Calculated properties

ilmenite nickel titanium trioxide (R$\bar{3}$), based on the r²SCAN + U crystal structure by r2SCAN+U with independent particles and HSE06's gap, at 589 nm => refraction index 2.32, optical birefringence 0.137
PbFe12O19 (P63/mmc) by r2SCAN+rVV10, corrected for spin-orbit coupling => formation energy -1.67 eV atom⁻¹
chalcopyrite zinc germanium diphosphide (I$\bar{4}$2d) by revPBE+D3 => bulk modulus K 86 GPa; vs experimental value: bulk modulus = 79 GPa (energy-dispersive x-ray diffraction in a diamond anvil cell)
chalcopyrite CdGeAs2 (I-42d) by rVV10 => bulk modulus K 51 GPa; vs experimental value: bulk modulus = 69.7 GPa
full-Heusler Co$_{2}$FeGe by optB88-vdW => cell volume per atom 11.8 Å³ per atom
rutile-type ruthenia by PBE0 (remark: without LO-TO splitting) => highest Γ-point phonon frequency 796 cm^-1; vs experimental value: highest zone-centre phonon = 715 cm⁻¹ (rutile, B2g, highest of Raman-active modes only, Raman scattering)
Ni2MnIn (Fm-3m) by DFT (PBE) => μ$_{spin}$(Ni) 0.35 μB, μ$_{spin}$(Mn) 3.54 μB; vs experimental value: ordered moment = 0.2 μB (for Ni, 50 K, neutron powder diffraction), ordered moment = 3.7 μB (for Mn, 15 K, XMCD)
tricesium arsenide (P6$_{3}$cm) by SCAN => lattice parameter a 10.820 Å, lattice parameter c 11.225 Å; vs experimental value: a = 10.783, c = 11.147 Å (293 K, diffraction)
monoclinic molybdenum(IV) oxide by HSE06+D3 (remark: in its own antiferromagnetic order) => net magnetic moment μ 0.00 μB per atom
YNiC$_{2}$ (Amm2) by HSE06+D3 => formation energy -0.45 eV atom⁻¹
B1 lithium bromide by PBE0 => bulk modulus K 27 GPa; vs experimental value: bulk modulus = 23.8 GPa (rocksalt, 293 K)
MnGa$_{4}$ (Im$\bar{3}$m) by AM05 (remark: in its own antiferromagnetic order) => net magnetic moment μ 0.00 μB per atom
BiCu3S3 (P212121) by revTPSS (remark: it relaxed far from the starting structure) => lattice parameter a 6.269 Å, cell parameter along the b axis 7.448 Å, lattice parameter c 10.545 Å; vs experimental value: a = 6.716, b = 7.723, c = 10.395 Å (diffraction, on the paper's own axes)
caesium antimony bromide (P$\bar{3}$m1) by r2SCAN-L => cell volume per atom 38.1 Å³ per atom; vs experimental value: volume = 37.80 Å³/atom (diffraction)
Ca3Al2Si3O12 (Ia-3d) by r2SCAN+D3 => ε$_{inf}$ 3.05
nickelphosphide (trinickel phosphide) by r2SCAN meta-GGA => formation energy -0.44 eV atom⁻¹; vs experimental value: formation enthalpy = -50.2 kcal/mol (298 K)
arsenous iodide (R$\bar{3}$), based on the r²SCAN-rVV10 crystal structure by AFQMC => atomization energy per atom 2.01 eV atom⁻¹; vs experimental value: cohesive energy = 1.76 eV per atom (heats of formation)
RuSe2 (Pa-3) by r2SCAN meta-GGA => cell volume per atom 17.7 Å³ per atom; vs experimental value: volume = 17.42 Å³/atom (diffraction)
silver orthovanadate (C2/c), geometry optimized with r2SCAN by DD-r2SCANH with spin-orbit coupling => calculated minimum vertical gap between the valence and conduction bands 2.81 eV
1T-titanium(IV) telluride (P$\bar{3}$m1) by DFT-LDA => cell volume per atom 24.6 Å³ per atom; vs experimental value: volume = 26.76 Å³/atom (diffraction)
NbS2Cl2 (C2/m), on the r2SCAN+rVV10 structure by TASK => calculated minimum vertical gap between the valence and conduction bands 1.92 eV
barium manganese trioxide (P6$_{3}$mc) by optB86b-vdW => formation energy -2.54 eV atom⁻¹
Na$_{2}$ZnGe$_{2}$Se$_{6}$ (I4/mcm), based on the r²SCAN-rVV10 crystal structure by HLE17 => calculated minimum vertical gap between the valence and conduction bands 1.81 eV
uranium(III) nitride (Fm$\bar{3}$m) by r2SCAN meta-GGA => cell volume per atom 14.8 Å³ per atom; vs experimental value: volume = 14.56 Å³/atom (diffraction)